- MgScGaO4 (space group R3m): MACE-MPA-0 (machine-learned potential) shear modulus (Hill average) 63.46 GPa, Young's modulus (Hill average) 167.3 GPa, elastic constant C11 241.6 GPa, elastic constant C12 124.1 GPa, elastic constant C13 104.9 GPa, elastic constant C33 229.8 GPa
- Ge3Si2C(100) surface (space group Imm2), 9.1 Å film: LDA work function 4.97 eV
- GeSb2Te4(10-11) surface (space group R-3m), 3.7 Å film: GGA-PBEsol density of states within about 0.2 eV of the Fermi level 0.526 states/eV per atom
- Hf2TiCN2 (space group Imm2), (010) surface, 9.0 Å film: LDA density of states within about 0.2 eV of the Fermi level 0.281 states/eV per atom
- Li3Sb(11-20) surface (space group P6_3/mmc), 11.4 Å film: LDA surface energy 0.67 J/m2
- LuAlO3 (space group R3m), Sn on the Lu site, 1 in 7: GGA-PBE lattice constant a 3.383 Å, lattice constant c 17.70 Å, mean distance from the doped site to its 6 nearest neighbours 2.258 Å, change in volume per atom 0.137 %
- WMoSe3Te (space group Pmn2_1), two-dimensional crystal, 2 layers: rev-vdW-DF2 (remark: doubtful) electron affinity 4.56 eV
- ordered Ta0.5Nb0.5N(11-20) surface (space group P-6m2), 8.8 Å film: GGA-PBEsol surface energy 3.34 J/m2
- InGaPAs (space group P1), neutral vacant As site (site 3 of 3), 24-atom cell, from the pure elements: PBE+D3(BJ) (remark: doubtful: it includes the strain energy of another functional's geometry) defect formation energy 2.01 eV
- Te4S5 (space group P1), Sb on the Te site (site 1 of 4), 25% Sb: r2SCAN+rVV10 calculated widest gap near the Fermi level 0.389 eV, calculated gap between filled and empty levels 0.000 eV
- Ge2CO2 (space group I-4m2), two-dimensional crystal, 1 layer: PBE+D3(BJ) electron affinity 5.84 eV
- WMoS2Se2 (space group P-6m2), F on the S site, 1 in 8: PBE+D3(BJ) net spin moment of the cell 1 μB, largest spin moment on one atom 0.224 μB
- stannite Cu2ZnSnSe4, I on the Se site, 1 in 20: r²SCAN (remark: doubtful: it includes the strain energy of another functional's geometry) substitution energy 0.70 eV
- TiSiO4 (space group P2_1): RPBE calculated band gap 3.99 eV
- Nb2CSn MAX phase, neutral antisite C on the Sn sublattice, 32-atom cell: GGA-PBEsol density of states within about 0.4 eV of the Fermi level 0.469 states/eV per atom
- In2AlSb2As (space group Imm2), (100) surface, 6.6 Å film: GGA-PBE ionization energy 4.66 eV
- PbGe (space group P3m1): GGA-PBEsol density of states within about 0.4 eV of the Fermi level 0.426 states/eV per atom
- Zr4CN3 (space group P4/mmm), neutral Zr vacancy (site 3 of 3), under +2.4% of biaxial strain in the (001) plane, 32-atom cell, from the pure elements: GGA-PBEsol (remark: doubtful) defect formation energy 5.24 eV
- AgCu2Sn(100) surface (space group Pmmn), 4.4 Å film: GGA-PBEsol (remark: doubtful) density of states within about 0.2 eV of the Fermi level 0.449 states/eV per atom
- alpha-NaAlO2 (space group R-3m), Si on the Al site, under +1.2% of biaxial strain in the (0001) plane (on the ordered crystal's own axes), 1 in 7: GGA-PBE lattice constant a 2.935 Å, lattice constant c 16.47 Å, mean distance from the doped site to its 6 nearest neighbours 1.874 Å, change in volume per atom 2.461 %
- Cd5HgS6 (space group Cm), neutral vacant Cd site (site 1 of 5), 24-atom cell: GGA-PBEsol (remark: doubtful) net spin moment of the cell 0.281 μB, largest spin moment on one atom 0.044 μB
- CsNaAu2 (space group P4/mmm), (110) surface, 11.1 Å film: GGA-PBE density of states within about 0.2 eV of the Fermi level 0.084 states/eV per atom
- BN (space group P-6m2), two-dimensional crystal, 1 layer: MS2 hole mass (harmonic mean over directions) 0.655 m_e
- TiCrO4(100) surface (space group Cmmm), 12.7 Å film: GGA-PBEsol work function 6.30 eV
- YPt2Si2 (space group P4/nmm), neutral vacant Pt site (5-fold site), 30-atom cell: r²SCAN (remark: doubtful: the average over energy may be far from the value at the Fermi level itself, and can even change the other way) density of states within about 0.4 eV of the Fermi level 0.445 states/eV per atom
- Ti2NbVSi8 (space group C222): GGA-PBE calculated band gap 0.00 eV
- ScAlO3 (space group R3c): GGA-PBEsol volume 9.8 Å³/atom; vs experimental value: ScAlO3 (Pnma): volume = 9.30 Å³/atom (283 K, diffraction)
- beta-TaNO (space group P21/c): HSE06@PBE calculated band gap 3.29 eV; vs experimental value: optical gap = 2.4 eV (at an unstated temperature, by diffuse reflectance)
- 3C-AlN, O on the N site, 1 in 27: GGA-PBEsol substitution energy -0.94 eV
- HfSSe (space group P3m1), two-dimensional crystal, 1 layer: r²SCAN (remark: doubtful: it includes the strain energy of another functional's geometry) energy of formation -1.68 eV/atom
- CoCuSi2(100) surface (space group Pmn2_1), 6.8 Å film: LDA work function 4.93 eV
- Nb (space group Im-3m), (311) surface, 5.5 Å film: PW91 (remark: doubtful: it includes the strain energy of another functional's geometry) surface energy 2.44 J/m2; vs experimental value: Nb (Im-3m): mean surface energy = 2.1 J/m² (high temperature, printed temperature unit doubtful)